Ta5TiC6 [No. 164] | PET-OMAD-S (machine-learned potential) (remark: without LO-TO splitting) | top zone-centre optical mode 702 cm^-1
Sn3SiO8 [Cmmm], +1% biaxial strain in the (100) plane | PBE | theoretical band gap 0.9 eV
MgSnO3 [R3c], -3% uniaxial strain along [0001] | rigid-ion Morse (force field) | minimum optical phonon frequency ω_min at the Γ point (imaginary modes negative) 190.1 cm^-1
LaYAlGaO6 [R3], +3% biaxial strain in the (0001) plane | PBE | reciprocal of the direction-averaged inverse hole effective mass 1.074 m0 | energy relative to the unstrained structure 23.26 meV per atom | average in-plane stress (tensile positive) 10.76 GPa
Cd3Mg3S5Se [P3m1] | HSE06@PBE | theoretical band gap 2.6 eV
ordered AlSe0.5S0.5 [No. 156], -0.8% biaxial strain parallel to (0001) | LDA | atomic volume 22 A^3/atom
CdPdMgLi [No. 216] | r2SCAN | DOS near EF (about ±0.2 eV) 0.344 states/eV per atom | mean Fermi speed 9.954 10⁵ m/s
Ag7InO4 [No. 12] | PBEsol | length of lattice vector a 7.270 Å | unit cell dimension b 6.254 Å | unit-cell edge length c 9.605 Å | D_calc 7.316 g/cm³ | average distance from each atom to its closest neighbor 2.079 Å | conventional-cell β 103.9 deg
HgRbBr3 [No. 221] | PBE | Voigt-Reuss-Hill Poisson ratio ν_VRH 0.347 | polycrystalline longitudinal sound velocity 2.660 km/s | polycrystalline transverse sound velocity 1.289 km/s | θD from the mean sound velocity 130.5 K
W2SSeTe2 [No. 156], at a pressure of 2 GPa | GLLB-SC | theoretical minimum direct band gap 1.379 eV
CuCl2 [No. 14] | PBE | atomic volume 21 A^3/atom; vs measured: CuCl2 (C2/m): volume = 21.92 Å³/atom (diffraction)
ordered In0.75Ga0.25Se [No. 156], +2% [11-20] uniaxial strain | PBE+D3 (remark: doubtful: the gap is so narrow that the bands may be inverted) | reciprocal of the direction-averaged inverse hole effective mass 0.087 m0